Calculated properties

TASK run on rhombohedral LaAlO3 in R-3c finished: TASK-calculated energy separation between the lowest direct gap and the fundamental gap = 0.05 eV
DFT-HSE06 run on Ca2SnO4 in Pbam finished: calculated direct gap Eg^dir = 4.57 eV [expt.: band gap = 5.05 eV]
DFT-r2SCAN run on Hf4InGaN2 in Pmmn, (111) surface finished: E_vac − EF = 3.91 eV
r2SCAN+rVV10 run on HgCdTe2 in I-42m finished: atomic volume = 34.5 Å^3/atom
DFT-r2SCAN run on K2InCr2VS8 in C2/m finished: mass per unit volume = 3.01 g/cc, decomposition energy (negative if stable) = 88 meV/atom, atomisation energy per atom = 3.86 eV/atom, DOS at the Fermi level = 0.22 per eV per atom
r2SCAN+rVV10 run on Ag2InGaSe4 in I-4 finished: formation enthalpy = -0.50 eV/atom
DFT-HSE06 run on Nb2O5 in P6_4 finished: calculated direct gap Eg^dir = 4.04 eV [expt.: Nb2O5 (orthorhombic, Pbam): band gap = 3.5 eV]
DFT-r2SCAN run on Cs2BaSiO4 in P2_1/c finished: incompressibility = 41 GPa
HSEsol run on Ba3ZnTa2O9 in P-3m1 finished: magnetic moment = 0.00 Bohr magnetons per atom
DFT-HSE06 run on KCu3Ge4Si3S12 in P-43n finished: calculated direct gap Eg^dir = 3.11 eV, calculated band-gap energy (incl. SOC) = 3.09 eV
LAK run on Sr2MgP2 in Cmc2_1 finished: atomic volume = 27.2 Å^3/atom
DFT-r2SCAN run on Y(BF4)3 in R3c finished: magnetic moment = 0.00 Bohr magnetons per atom
DFT-r2SCAN run on Li5RhPd4In6 in F-43m, (110) surface plane (remark: on the Li2RhPd2In3 side of (110), C next to Rh, H to Pd and Rh) finished: energy of dissociatively adsorbed CH4 with adjacent fragments, using the r²SCAN functional = 0.25 eV
DFT-r2SCAN run on M-type GdTaO4 finished: ΔE for the lowest-energy site swap of two unlike atoms = 2.78 eV
DFT-r2SCAN run on Co4ZnAl3 in Im-3m finished: formation enthalpy = -0.37 eV/atom
HSE06's gap, shifted by Allen-Heine-Cardona theory (r2SCAN) and a learned potential's expansion (of a structure that only it relaxed) run on monticellite (CaMgSiO4) in Pnma finished: 300 K electronic band gap with lattice vibrations treated in r²SCAN = 5.67 eV
DFT-r2SCAN run on KGdRu3GeSi2 in P4/nmm, (001) surface finished: surface energy per unit area = 0.07 J/m²
DFT-r2SCAN run on BaPbS4 in I4, (101) surface plane finished: surface energy per unit area = 0.42 J/m²
DFT (LDA) run on rock-salt CaTe, compare: elements finished: volume in the local-density approximation = 29.96 Å^3/atom, LDA formation energy = -1.715 eV/atom [expt.: volume = 31.93 Å³/atom (diffraction), formation enthalpy = -263.6 kJ/mol (B1, 298.15 K)]
DFT-r2SCAN run on Na2Mg2NiGa4Al18Ti2O41 in Cm finished: magnetic moment = 0.00 Bohr magnetons per atom
DFT-r2SCAN run on SmWN3 in Pna21 finished: formation enthalpy = -1.18 eV/atom
DFT-r2SCAN run on Ni3Si2 in Pnma finished: atomic volume = 11.5 Å^3/atom
DFT-r2SCAN run on CaYCo2Al4 in P2_1/m (remark: the magnetic order is undecided) finished: magnetic moment = 0.02 Bohr magnetons per atom
DFT-r2SCAN run on FePd5Pt4Cu2 in P4/mmm finished: incompressibility = 205 GPa
DFT-HSE06 run on TiB3O6 in P6_3cm finished: calculated band gap = 2.76 eV
DFT-PBEsol run on V46PbBi in P4/mmm finished: magnetic moment = 0.00 Bohr magnetons per atom
DFT-r2SCAN run on Y2Ni2Sn in Immm finished: formation enthalpy = -0.58 eV/atom
DFT-r2SCAN run on HfAl4C4 in P-6m2 finished: incompressibility = 181 GPa
r2SCAN+rVV10 run on Nb3O7 in P2_1/m finished: incompressibility = 76 GPa
a fit to the RPA's screening (on r2SCAN's bands) run on CaMgSe2 in R-3m finished: inverse screening length = 1.24 Å⁻¹
r2SCAN+rVV10 run on Ac2MgHfTe6 in P2_1/c, (010) surface plane finished: surface energy per unit area = 0.61 J/m²
r2SCAN+U+rVV10 run on CuCr2O7 in C2/c finished: incompressibility = 33 GPa